Within r²SCAN, Ba5Y2Al2ZrO13 in P63/mmc is found to have an atomic volume of 16.8 Å³ per atom.
Within r²SCAN, Co₅Ni in #189 is found to have an atomic volume of 10.6 Å³ per atom.
Within r²SCAN, ZrNbB₂ in #38 is found to have an atomic volume of 12.5 Å³ per atom.
NbAu in #129 was studied in r²SCAN, where its atomic volume equals 17.8 Å³ per atom.
RbAgHfTe₃ in #11 was studied in r²SCAN+rVV10, where its atomic volume equals 31.8 Å³ per atom. In the lab, it shows a volume of 31.51 Å³/atom (diffraction).
Y₄CoSn₈ in #25 was studied in r²SCAN, where its atomic volume equals 25.0 Å³ per atom.
Within GGA-PBEsol, MnCoAl₅ in #63 is found to have an atomic volume of 13.7 Å³ per atom.
Within r²SCAN, ferroelectric lithium metaniobate is found to have an atomic volume of 10.6 Å³ per atom. As measured, it has a volume of 10.55 Å³/atom (diffraction).
KCr₃O₈ in #12 was studied in HSE, where its atomic volume equals 15.4 Å³ per atom. Measurements on it find a volume of 14.85 Å³/atom (diffraction).
LiCoCrO4 in C2/c was studied in r²SCAN+U, where its atomic volume equals 9.4 Å³ per atom.
BaCaGe in #62 was studied in r²SCAN, where its atomic volume equals 33.3 Å³ per atom.
HfZr₄C₄ in #87 was studied in r²SCAN, where its atomic volume equals 14.5 Å³ per atom.